ZrHfBa2O6 (P4/mmm, #123) | SevenNet-0 (machine-learned potential) | isotropic shear modulus μ (Hill approximation): 92.58 GPa | Hill Young's modulus E_H: 232.2 GPa | c11: 296.1 GPa | c12: 88.09 GPa | c13: 87.85 GPa | c33: 295.1 GPa
SnCdLi2Si2 (R3m, #160) | MACE-MPA-0 (machine-learned potential) | isotropic shear modulus μ (Hill approximation): 22.89 GPa | Hill Young's modulus E_H: 58.96 GPa | c11: 78.38 GPa | c12: 30.01 GPa | c13: 28.98 GPa | c33: 84.23 GPa
GeSiO4 (P-42_1m, #113) | PBE | isotropic shear modulus μ (Hill approximation): 156.7 GPa | Hill Young's modulus E_H: 384.4 GPa | c11: 317.7 GPa | c12: 149.9 GPa | c13: 165.9 GPa
Mn2FeNi9 (P4/mmm) | MEAM (force field) | isotropic shear modulus μ (Hill approximation): 77.84 GPa | Hill Young's modulus E_H: 204.0 GPa | c11: 250.0 GPa | c12: 143.8 GPa | c13: 142.8 GPa | c33: 254.2 GPa
Cs2ReCl6 (Fm-3m) | r2SCAN | isotropic shear modulus μ (Hill approximation): 7.23 GPa | Hill Young's modulus E_H: 18.35 GPa | c11: 20.93 GPa | c12: 9.44 GPa | c44: 8.43 GPa | largest local magnetic moment (spin contribution): 2.485 μ_B
hafnium mononitride (P6_3/mmc, #194) | PET-OMAD-S (machine-learned potential) | isotropic shear modulus μ (Hill approximation): 152.7 GPa | Hill Young's modulus E_H: 380.1 GPa | c11: 466.1 GPa | c12: 160.7 GPa | c13: 124.1 GPa | c33: 485.2 GPa [experiment: HfN (cubic, Fm-3m): shear modulus 202 GPa; HfN (fcc, Fm-3m): Young's modulus 530 GPa]
Ti2ZrHfN4 (Pmmm, #47) | SevenNet-l3i5 (machine-learned potential) | isotropic shear modulus μ (Hill approximation): 135.6 GPa | Hill Young's modulus E_H: 346.2 GPa
Ti2ZrS6 (P-3m1) | MACE-MPA-0+D3(BJ) (machine-learned potential) | isotropic shear modulus μ (Hill approximation): 25.29 GPa | Hill Young's modulus E_H: 63.49 GPa | c11: 154.4 GPa | c12: 33.38 GPa | c13: 13.99 GPa | c33: 40.70 GPa
α-gallium(III) nitride | PET-MAD-S 1.6+D3(BJ) (machine-learned potential) | isotropic shear modulus μ (Hill approximation): 110.5 GPa | Hill Young's modulus E_H: 278.4 GPa | c11: 355.0 GPa | c12: 130.8 GPa | c13: 94.24 GPa | c33: 388.1 GPa [experiment: shear modulus 118 GPa, Young's modulus 294 GPa, C11 373 GPa (wurtzite, 300 K), C12 145 GPa (single crystal, 300 K), C13 110 GPa (wurtzite, 298 K), C33 398 GPa (wurtzite)]
PbSiC2 (P6_3mc, #186) | PET-MAD-S 1.6 (machine-learned potential) | isotropic shear modulus μ (Hill approximation): 89.29 GPa | Hill Young's modulus E_H: 219.3 GPa | c11: 270.4 GPa | c12: 83.45 GPa | c13: 55.01 GPa | c33: 281.3 GPa
VHf2Ti2N5 (I4mm, #107) | PET-OMat-S (machine-learned potential) | isotropic shear modulus μ (Hill approximation): 140.2 GPa | Hill Young's modulus E_H: 355.2 GPa | c11: 451.6 GPa | c12: 198.6 GPa | c13: 124.8 GPa | c33: 485.1 GPa
BC8 silicon | r2SCAN+rVV10 (remark: doubtful) | isotropic shear modulus μ (Hill approximation): 73.09 GPa | Hill Young's modulus E_H: 174.2 GPa | c11: 193.3 GPa | c12: 44.53 GPa | c44: 72.23 GPa | Poisson's ratio (Voigt–Reuss–Hill average): 0.192 [experiment: Si (Fd-3m): Poisson's ratio 0.279; Si (diamond, Fd-3m): shear modulus 67 GPa (298 K, in the (111) plane); Si (phase not stated): Young's modulus 164 GPa (polycrystal, indentation modulus, as-grown fluidized-bed granules, nanoindentation)]
Ni2PI (P3m1, #156) | MACE-MPA-0 (machine-learned potential) (remark: doubtful: it relaxed to a cell whose proportions differ from the given one's by over 8%) | isotropic shear modulus μ (Hill approximation): 9.61 GPa | Hill Young's modulus E_H: 25.48 GPa | c11: 66.08 GPa | c12: 34.22 GPa | c13: 8.03 GPa | c33: 25.14 GPa
Ga2MnTi (Cmmm, #65) | SevenNet-l3i5 (machine-learned potential) | isotropic shear modulus μ (Hill approximation): 40.43 GPa | Hill Young's modulus E_H: 106.8 GPa | Poisson's ratio (Voigt–Reuss–Hill average): 0.320 | longitudinal sound velocity v_l (polycrystalline): 4.680 km s⁻¹ | isotropic aggregate V_S: 2.406 km s⁻¹ | Debye temperature from elastic constants: 329.7 K
GaNi2Nb (P4/mmm, #123) | PET-OMat-S (machine-learned potential) | isotropic shear modulus μ (Hill approximation): 69.93 GPa | Hill Young's modulus E_H: 184.9 GPa | c11: 236.0 GPa | c12: 143.5 GPa | c13: 144.7 GPa | c33: 219.9 GPa
4H-Ge (P63/mmc), started as P63/mmc | PBE (remark: doubtful) | isotropic shear modulus μ (Hill approximation): 40.20 GPa | Hill Young's modulus E_H: 98.27 GPa | c11: 114.3 GPa | c12: 25.16 GPa | c13: 31.84 GPa | c33: 125.7 GPa [experiment: Ge (Fd-3m): shear modulus 54.8 GPa, Young's modulus 131.6 GPa (isotropic aggregate from single-crystal elastic constants)]
rocksalt tin(II) sulfide (Fm-3m, #225) | PBE | isotropic shear modulus μ (Hill approximation): 31.45 GPa | Hill Young's modulus E_H: 79.16 GPa | c11: 132.0 GPa | c12: 15.98 GPa | c44: 20.34 GPa | Poisson's ratio (Voigt–Reuss–Hill average): 0.259 [experiment: SnS (Pnma): shear modulus 23.1 GPa (at room temperature, from the speeds of sound, on a sintered polycrystal), Young's modulus 39.6 GPa (ultrasonic pulse echo), Poisson's ratio 0.37 (ultrasonic pulse echo)]
In2SrBaAs2 (Pm, #6) | MACE-MPA-0 (machine-learned potential) | isotropic shear modulus μ (Hill approximation): 21.05 GPa | Hill Young's modulus E_H: 52.54 GPa
In6P5As (P3m1, #156) | GFN1-xTB (tight binding) | isotropic shear modulus μ (Hill approximation): 21.52 GPa | Hill Young's modulus E_H: 58.17 GPa | c11: 97.46 GPa | c12: 53.54 GPa | c13: 44.28 GPa | c33: 107.7 GPa
GaIn2BiO6 (R3, #146) | MACE-MPA-0 (machine-learned potential) | isotropic shear modulus μ (Hill approximation): 50.71 GPa | Hill Young's modulus E_H: 136.0 GPa | c11: 237.5 GPa | c12: 127.8 GPa | c13: 100.2 GPa | c33: 176.4 GPa
AlYN2 (C2/m, #12) | PBE | isotropic shear modulus μ (Hill approximation): 58.84 GPa | Hill Young's modulus E_H: 151.8 GPa | Poisson's ratio (Voigt–Reuss–Hill average): 0.290 | longitudinal sound velocity v_l (polycrystalline): 6.874 km s⁻¹ | isotropic aggregate V_S: 3.736 km s⁻¹
SnSi3C2Ge2 (P3m1, #156) | MACE-MPA-0 (machine-learned potential) | isotropic shear modulus μ (Hill approximation): 18.97 GPa | Hill Young's modulus E_H: 52.92 GPa | c11: 165.5 GPa | c12: 60.78 GPa | c13: 47.79 GPa | c33: 121.1 GPa
PtSnZr2S8 (C2/c, #15) | PBE | isotropic shear modulus μ (Hill approximation): 20.55 GPa | Hill Young's modulus E_H: 51.36 GPa | highest zone-center phonon frequency of the computed cell: 322.1 cm^-1 | total energy minus that of the C2/m configuration in which 67% of pairs are unlike: -6.652 meV/atom
Sn2HfGeO8 (Pmmm, #47) | MACE-MPA-0 (machine-learned potential) | isotropic shear modulus μ (Hill approximation): 91.93 GPa | Hill Young's modulus E_H: 236.9 GPa | Poisson's ratio (Voigt–Reuss–Hill average): 0.288 | longitudinal sound velocity v_l (polycrystalline): 6.587 km s⁻¹ | isotropic aggregate V_S: 3.592 km s⁻¹ | Debye temperature from elastic constants: 521.4 K
Zr3SrBa2O9 (P-3m1, #164) | MACE-MPA-0 (machine-learned potential) | isotropic shear modulus μ (Hill approximation): 84.45 GPa | Hill Young's modulus E_H: 213.7 GPa | Poisson's ratio (Voigt–Reuss–Hill average): 0.265 | longitudinal sound velocity v_l (polycrystalline): 6.822 km s⁻¹ | isotropic aggregate V_S: 3.857 km s⁻¹ | Debye temperature from elastic constants: 515.5 K
Ba3SiO (Pm-3m, #221) | PBE (remark: doubtful) | isotropic shear modulus μ (Hill approximation): 24.94 GPa | Hill Young's modulus E_H: 61.75 GPa | c11: 78.72 GPa | c12: 19.52 GPa | c44: 22.25 GPa | Poisson's ratio (Voigt–Reuss–Hill average): 0.238
AlGaInSb3 (P3m1, #156) | PET-OMAD-S (machine-learned potential) | isotropic shear modulus μ (Hill approximation): 23.25 GPa | Hill Young's modulus E_H: 59.81 GPa | c11: 78.28 GPa | c12: 32.62 GPa | c13: 26.01 GPa | c33: 93.71 GPa
rock-salt InSb (Fm-3m) | SevenNet-l3i5 (machine-learned potential) | isotropic shear modulus μ (Hill approximation): 14.37 GPa | Hill Young's modulus E_H: 39.28 GPa | c11: 93.04 GPa | c12: 26.91 GPa | c44: 7.59 GPa [experiment: InSb (zincblende, F-43m): shear modulus 24.2 GPa (isotropic polycrystal average), Young's modulus 61.9 GPa (isotropic polycrystal average)]
NbTaP2 (Pmm2, #25) | MACE-MPA-0 (machine-learned potential) | isotropic shear modulus μ (Hill approximation): 111.7 GPa | Hill Young's modulus E_H: 280.2 GPa | Poisson's ratio (Voigt–Reuss–Hill average): 0.255 | longitudinal sound velocity v_l (polycrystalline): 6.140 km s⁻¹ | isotropic aggregate V_S: 3.524 km s⁻¹ | Debye temperature from elastic constants: 467.4 K
In3PAs2 (Cmc21) | PBEsol | isotropic shear modulus μ (Hill approximation): 27.21 GPa | Hill Young's modulus E_H: 70.66 GPa | Poisson's ratio (Voigt–Reuss–Hill average): 0.298 | hardness (Vickers, empirical estimate): 4.109 GPa | longitudinal sound velocity v_l (polycrystalline): 4.209 km s⁻¹ | isotropic aggregate V_S: 2.257 km s⁻¹
HgCdSe2 (Pmn2_1, #31) | PET-MAD-S 1.6 (machine-learned potential) | isotropic shear modulus μ (Hill approximation): 14.57 GPa | Hill Young's modulus E_H: 39.64 GPa | Poisson's ratio (Voigt–Reuss–Hill average): 0.361 | longitudinal sound velocity v_l (polycrystalline): 3.166 km s⁻¹ | isotropic aggregate V_S: 1.478 km s⁻¹ | Debye temperature from elastic constants: 160.7 K
cubic GeTe (Fm-3m) | r2SCAN | isotropic shear modulus μ (Hill approximation): 45.66 GPa | Hill Young's modulus E_H: 106.1 GPa | c11: 160.3 GPa | c12: -1.77 GPa | c44: 30.48 GPa [experiment: GeTe (R3m): shear modulus 20 GPa (resonant ultrasound spectroscopy at room temperature), Young's modulus 50.9 GPa (resonant ultrasound spectroscopy at room temperature)]